At the PBE+U level, La3Co5GeO14 [#1] shows a magnetic moment per atom of 0.17 μB per atom. At the DFT (PBE) level, NbRuCoNi [#47] shows a magnetic moment per atom of 0.25 μB per atom. At the DFT (PBE) level, FePt (iron platinum) [#221] (remark: not the ground state) shows a magnetic moment per atom of 1.73 μB per atom. In experiments on FePt (P4/mmm), the saturation moment per atom is 1.7 μB (magnetization). At the DFT (r2SCAN) level, Ba2SrCo3O6 [#182] shows a magnetic moment per atom of 0.00 μB per atom. At the DFT (PBE) level, AlCoNi [P3m1] (on the lattice of FeCoNi) shows a magnetic moment per atom of 0.42 μB per atom. According to PBE+U, FeAl2F9 [#164] has a magnetic moment per atom of 0.00 μB per atom. At the DFT (PBEsol) level, Sc2RuFeO6 [#146] shows a magnetic moment per atom of 0.39 μB per atom. According to optB86b-vdW, Mn3Co3GaSn [#99] has a magnetic moment per atom of 1.33 μB per atom. According to DFT (r2SCAN), BaAgVF6 [P-31c] has a magnetic moment per atom of 0.22 μB per atom. According to DFT (r2SCAN), CrMn3O8 [#186] has a magnetic moment per atom of 0.92 μB per atom. According to DFT (r2SCAN), RuIrCo [#156] has a magnetic moment per atom of 0.00 μB per atom. At the DFT (PBEsol) level, ordered Mo0.5W0.5FeGa2Ge2 [#121] shows a magnetic moment per atom of 0.39 μB per atom. At the DFT (r2SCAN) level, NaOsCa2O6 [#225] shows a magnetic moment per atom of 0.10 μB per atom. According to DFT (LDA), Fe2Ge3 [#116] (fixed Ru2Ge3 cell) has a magnetic moment per atom of 0.00 μB per atom. At the vdW-DF-cx level, V4Ni4SnSi3 [P-43m] shows a magnetic moment per atom of 0.32 μB per atom. According to DFT (PBEsol), MnFeNi2 [P4/mmm] (remark: not the ground state) has a magnetic moment per atom of 1.37 μB per atom.